How well do first-principles methods describe C7H8N2OS2 (P-1)?

Volume. Measurements give 11.48 Å³/atom (294 K, diffraction). Calculations give 10.61 Å³/atom with r²SCAN+rVV10.